Calculated properties

Measurements on WO3 (P21/c) find a volume of 13.22 Å³/atom (diffraction). At the r²SCAN level, ReO3-type tungsten trioxide shows a V/N of 13.7 Å³ per atom.

At the PBEsol level, silver cobalt oxide in P4/mmm (remark: not the ground state) shows a magnetization M of 0.80 Bohr magnetons per atom.

According to optB88-vdW, SrMgVO4 in I4mm (at 15 GPa) has a density of states within about 0.2 eV of the Fermi energy of 0.295 states/eV per atom, a DOS spin polarization near E_F of 82.65 % and a max. atomic spin moment m_s of 0.730 μB.

Measurements on SiC (27-layer polytype, R3m) find a volume of 10.34 Å³/atom (diffraction). At the PBE+D3(BJ) level, silicon carbide in P-6m2 shows a V/N of 8.8 Å³ per atom.

At the PBEsol level, NiO in R-3m (+1% biaxial strain in the (11-20) plane) (remark: doubtful) shows an electron effective mass m* of 0.92 m_0.

At the PET-MAD-S 1.6 (machine-learned potential) level, sodium yttrium sulfide in R-3m shows a bulk modulus K of 49 GPa.

At the PET-OMAD-S (machine-learned potential) level, SnGe2S3 in Cm shows a lowest optical-branch frequency at the BZ center (negative for an imaginary mode) of 71.69 cm⁻¹.

According to PBEsol, Zr2VRu3Si3 in Amm2 has a magnetization M of 0.09 Bohr magnetons per atom.

At the PBEsol level, CrNiTe2 in P-3m1 (+3% uniaxial strain along [11-20], other dimensions held) shows a calculated E_g of 0.00 eV.

According to PBE+U, RbCoAsO4 in Pna21 has a max. atomic spin moment m_s of 2.700 μB.

According to WC, ZrZn3 in Pm-3m has a lowest optical-branch frequency at the BZ center (negative for an imaginary mode) of 110.5 cm⁻¹.

At the r²SCAN level, AlBN2 in R3m (-1% biaxial strain in the (0001) plane) shows an electron effective mass m* of 0.42 m_0.

According to LDA, Ge2As2STe4 in R3m has a V/N of 25.3 Å³ per atom.

At the TPSS level, HfTaMo2Si4 in Pmmm shows a density of states within about 0.2 eV of the Fermi energy of 0.565 states/eV per atom.

Experiment gives RuSe2 (Pa-3) a volume of 17.42 Å³/atom (diffraction). According to r²SCAN+rVV10, ruthenium diselenide in P-3m1 has a V/N of 19.4 Å³ per atom.

At the Stillinger-Weber (force field) level, a sheet of WMoS2Se2 (+1.6% biaxial strain in its plane) shows a lowest optical-branch frequency at the BZ center (negative for an imaginary mode) of 74.15 cm⁻¹.

Experiment gives unstrained GaAs (F-43m) a hole mass of 0.45 m_e (valence band mass). At the r²SCAN level, 2H-gallium arsenide (-1.5% uniaxial strain along [11-20]) shows a directional harmonic mean hole mass ⟨1/m_h*⟩⁻¹ of 0.144 m_0, an energy difference ΔE with respect to the unstrained lattice of 2.071 meV per atom and a σ (uniaxial, tension positive) of -1.936 GPa.

According to PBE, GaBO2S in Ima2 (+1.2% shear strain between [010] and [001]) (remark: doubtful) has a directional harmonic mean hole mass ⟨1/m_h*⟩⁻¹ of 3.450 m_0.

At the PET-OMat-S (machine-learned potential) level, Mg4WSiO8 in P3m1 shows a V/N of 11.7 Å³ per atom.

According to r²SCAN+rVV10, hexagonal GST-147 in P-3m1 has a V/N of 31.7 Å³ per atom.

According to PBEsol, SrCaPbTiO6 in I-4 (-0.75% biaxial strain in the (001) plane) has a calculated lowest direct band-gap energy E_dir of 1.810 eV.

According to PBEsol, hafnium titanate in Cmmm (on the lattice of GeTiO4) has a mean nearest-neighbour (NN) spacing of 1.893 Å and an average nearest-neighbor distance at the 6-coordinate Hf site of 1.987 Å.

According to PBEsol, rock-salt hafnium carbide in Fm-3m (+2% biaxial strain in the (001) plane) has a V/N of 12.6 Å³ per atom.

At the HSE06 level, GaAlAs2 in P-4m2 shows a calculated lowest direct band-gap energy E_dir of 1.992 eV.